First-principles data

We ran HSE06 on HfRu2Cu (space group P4/mmm, #123) (P = 12 GPa) (remark: doubtful) and found that its average electron speed at the Fermi level is 7.189 10⁵ m/s. When MgGa2GeN4 (space group Amm2) is calculated with HSE06, the density is 5.227 g/cm3 and the mean nearest-neighbor separation is 1.882 Å. When η-Cu2In (space group P63/mmc) is calculated with HSE06, the calculated energy band gap is 0.0 eV. When Sb2AsS2 (space group C2/m) is calculated with HSE06+D3, the cell volume per atom is 24 Å³ per atom. In experiments on it, the volume is 24.04 Å³/atom (diffraction).